DFT results

* LaIr₂Ge₂ [P4/nmm]: HSE DOS within ~0.4 eV of EF 0.419 states/eV per atom
* Ba₂MgBiO₆ [Fm-3m], Cd_Mg defect, on 1 of 4 sublattice sites: GGA-PBEsol DOS within ~0.4 eV of EF 0.749 states/eV per atom
* Ti2Ru3RhAl2 [Pmm2]: WC DOS within ~0.4 eV of EF 0.373 states/eV per atom
* SnSi₃C₂Ge₂ [P3m1], In_Si defect (next to 3 C and 1 Ge), on 1 of 12 sublattice sites: r²SCAN DOS within ~0.4 eV of EF 0.076 states/eV per atom
* 4H-NbSe₂ [P-6m2], Bi_Se defect (site 4 of 4), on 1 of 24 sublattice sites: rev-vdW-DF2 (remark: doubtful: the average over energy may be far from the value at the Fermi level itself, and can even change the other way) DOS within ~0.4 eV of EF 0.752 states/eV per atom
* Fe2TlS3 [Cmcm]: WC DOS within ~0.4 eV of EF 0.603 states/eV per atom
* Co₂B [I4/mcm]: HSE12s (remark: doubtful: the cell isn't fully relaxed) DOS within ~0.4 eV of EF 0.215 states/eV per atom, spin polarisation in the vicinity of the Fermi level -15.77 %, largest atomic spin magnetic moment 2.011 μ_B [experimental value: ordered moment 0.76 μB (tetragonal I4/mcm, for Co, magnetization)]
* Mg6Ag2Ga [P-3m1], neutral Ga-on-Ag antisite, 36-atom cell: DFT-LDA DOS within ~0.4 eV of EF 0.298 states/eV per atom
* Ti₄TaRu₃Cu₂ [Cm]: HSE DOS within ~0.4 eV of EF 0.415 states/eV per atom
* Yb₃Pt₄ [R-3], Va_Pt (q = 0) defect (site 2 of 3), supercell of 28 atoms: HSE (remark: doubtful: the average over energy may be far from the value at the Fermi level itself, and can even change the other way) DOS within ~0.4 eV of EF 1.474 states/eV per atom
* delta′-NbN, B_N defect, on 1 of 18 sublattice sites: HSE12s DOS within ~0.4 eV of EF 0.212 states/eV per atom
* Cd₄Pt₄SiGe₃ [Pm]: WC DOS within ~0.4 eV of EF 0.331 states/eV per atom
* TiV3 [Fm-3m], neutral V-on-Ti antisite, 32-atom cell: GGA-PBEsol DOS within ~0.4 eV of EF 1.739 states/eV per atom
* IrPt₂Al₃ [Fmmm], Ge_Al defect (next to 4 Al, 2 Ir and 6 Pt), on 1 of 12 sublattice sites: rev-vdW-DF2 DOS within ~0.4 eV of EF 0.249 states/eV per atom
* Sc₄CNO₂ [I4/mmm], Va_C (q = 0) defect, supercell of 40 atoms: DFT-LDA DOS within ~0.4 eV of EF 0.225 states/eV per atom
* La₂Au₄Ga₃Al [C222]: r²SCAN DOS within ~0.4 eV of EF 0.471 states/eV per atom
* RuAl₆ [Cmcm], Sb_Al defect (site 3 of 3), on 1 of 24 sublattice sites: BEEF-vdW DOS within ~0.4 eV of EF 0.322 states/eV per atom
* 2H-TaS₂, Hf_Ta defect, Hf doping level: 7.14%: SCAN+rVV10 (remark: doubtful: the cells may differ in a second way, such as a distortion that only some of them made, so their differences needn't come from the stated change) DOS within ~0.4 eV of EF 0.560 states/eV per atom
* Sc₈TiC₆ [P1], middle one of the dopant pairs: GGA-PBEsol DOS within ~0.4 eV of EF 0.676 states/eV per atom, pair binding energy (negative = bound) -0.070 eV
* Pt₂Ni₃CuAl₆ [Amm2], Va_Al (q = 0) defect (next to 6 Al, 4 Ni and 4 Pt), supercell of 24 atoms: r²SCAN DOS within ~0.4 eV of EF 0.363 states/eV per atom
* Al2AsSb [R-3m]: r²SCAN DOS within ~0.4 eV of EF 0.318 states/eV per atom
* AuZn₄Ga [P4/mmm], Ge_Ga defect, on 1 of 4 sublattice sites: HSE DOS within ~0.4 eV of EF 0.200 states/eV per atom
* Sc6AlSn [P4/mmm], Cd substituting for Sn, 1 in 4: r2SCAN+SOC DOS within ~0.4 eV of EF 1.377 states/eV per atom
* La₂Y₂PtCu₃ [Pmm2]: r2SCAN+rVV10 DOS within ~0.4 eV of EF 0.786 states/eV per atom, mixing enthalpy with respect to Pmm2 Y₄PtCu₃ and Pmm2 La₄PtCu₃ 13.55 meV/atom